Simulation summary

SOGGA run on TiVO4 in Imm2, no. 44, (010) slab, film 3.8 angstroms in thickness (remark: doubtful: it includes the strain energy of another functional's geometry) finished: surface energy γ = 0.5 J/m^2
LDA run on Y2CoAl4Ge2, (001) film, about 10 Å thick (on the ordered crystal's own axes) (remark: doubtful) finished: electronic density of states near the Fermi level (within about 0.2 eV) = 0.625 states/eV per atom
PBEsol run on Ti2CrCN2 in Immm, (001) surface, 13.3 Å film finished: electronic density of states near the Fermi level (within about 0.2 eV) = 0.545 states/eV per atom, degree of spin polarisation around EF = 25.90 %, maximum local spin moment = 1.716 μ_B
PBEsol run on alpha-quartz SiO2 in P3221, Mg substituting for Si, 1 in 9 finished: calculated max. energy gap near EF = 4.628 eV, calculated E_LUMO − E_HOMO = 0.385 eV; vs measured: undoped SiO2 (P3121): band gap = 8.6 eV (XPS valence edge plus core-level electron energy loss onset)
HSE06 run on MgCdZnO3 in P-4m2, no. 115, chlorine atom occupying an oxygen lattice site (Cl_O) (next to 2 Cd and 2 Zn), sublattice concentration 1/24 finished: calculated max. energy gap near EF = 2.064 eV, calculated E_LUMO − E_HOMO = 0.000 eV
r²SCAN run on Y5Ge3 in P6_3/mcm, no. 193, tin atom occupying a germanium lattice site (Sn_Ge), sublattice concentration 1/12 finished: cell parameter a = 8.535 Å, c-axis lattice parameter = 6.456 Å, average distance from the impurity site to the 11 nearest atoms = 3.283 Å, relative variation of the volume per atom = 1.176 %
r²SCAN run on ScRhAu2 in I4/mmm, no. 139, (100) slab, film 5.8 angstroms in thickness finished: mean nearest-neighbour distance = 2.749 Å, slab thickness between the outermost nuclei = 4.038 Å, separation of the closest pair of atoms = 2.681 Å
LDA run on CaZn2Al2, (100) thin film, slab thickness of about 8 Å finished: work function Φ = 4.0 eV
PBEsol+DMFT run on Y2CuO4 in Cmce, no. 64, (110) slab, film 4.9 angstroms in thickness finished: maximum long-time d-shell magnetic moment in the paramagnetic phase = 0.821 μ_B, largest equal-time local magnetic moment of any d shell = 0.939 μ_B
HSE12s+SOC run on Sn5Ge3Te4 in Cm finished: electronic density of states near the Fermi level (within about 0.4 eV) = 0.144 states/eV per atom
r²SCAN run on La2Au3Al4Ge in C222, no. 21, gallium atom occupying an aluminum lattice site (Ga_Al) (site 3 of 3), sublattice concentration 1/12 finished: electronic density of states near the Fermi level (within about 0.4 eV) = 0.379 states/eV per atom
HSE06 run on Zr2Cu2GeSiP2 in P-4m2, no. 115, neutral germanium-on-silicon antisite (Ge_Si), relative to the pure elements, supercell of 32 atoms (remark: doubtful: it includes the strain energy of another functional's geometry) finished: E_form = 0.1 eV